formula	symmetry	system	measured	functional	remark	result
rhombohedral Bi2Se3	R-3m	ultrathin sheet, 2 layers	-	PBE+D3(BJ)	-	ionisation energy 5.5 eV
zinc-blende GeC	-	Al incorporated on the Ge sublattice (Al_Ge), 1 in 16	-	BLYP+D3	-	theoretical max. energy gap near EF 1.932 eV; theoretical HOMO-LUMO energy gap ΔEHL 0.000 eV
Ti3CN2	P-3m1	neutral C-on-N antisite defect (C_N), 24-atom cell, from the pure elements	-	PET-OMat-S (machine-learned potential)	-	E_f 1.7 eV
NbWCr2N2	P4mm	-	-	MACE-MPA-0 (machine-learned potential)	-	lowest zone-centre optic mode frequency (negative when imaginary) 74.88 cm^-1
PbMgSeTe	R3m	neutral Te vacancy (V_Te), 28-atom cell	-	HSE06@PBE	doubtful	theoretical max. energy gap near EF 0.776 eV
ε-InSe	-	ultrathin sheet, 2 layers	InSe (layered, R3m): electron affinity 4.45 eV (few layers)	LDA	-	CBM depth below vacuum 5.0 eV
Ag2GeS3(0 1 0) slab	Cmc21	7.0 Å film	-	PBE	-	CBM depth below vacuum 4.5 eV
GeSiN2O	P1	neutral N vacancy (V_N) (next to 2 Ge and 1 Si), 30-atom cell	-	PBE0@PBE	doubtful	theoretical max. energy gap near EF 2.048 eV
WMoPt2	Pmm2	Cr incorporated on the Mo sublattice (Cr_Mo), 1 in 8	-	PBEsol	-	energy of substitution 0.4 eV
ThCr2Si2-type BaRh2As2	-	-	-	rev-vdW-DF2	-	volume 22 Å³ per atom
MoF3	R-3c	-	ordered moment 3 μB (distorted ReO3 type, for Mo)	PBEsol	-	max. atomic spin moment ms 2.301 μ_B
GeSb2Se2Te2	R3m	-	-	rVV10	-	lattice parameter a 4.226 Å; c lattice constant 40.35 Å; ρ_calc 5.821 g/cc; mean NN distance 2.922 Å; mean interlayer distance 13.45 Å
A15 Mo3Ga	-	-	a = 4.943 Å (β-W type)	r2SCAN	-	lattice parameter a 4.945 Å
wurtzite HgSe(10-10) slab	-	11.3 Å film	-	PBEsol	-	mean NN distance 2.610 Å; slab thickness between the outermost nuclei 9.254 Å; separation of the closest pair of atoms 2.547 Å
In3TeSeS	Cm	sheet, 2 layers	-	PBE+D3(BJ)	-	CBM depth below vacuum 4.4 eV
In3AlAs4	Pmm2	neutral Al-on-In antisite defect (Al_In) (site 1 of 2), 32-atom cell, from the pure elements	-	PBE	-	E_f -0.4 eV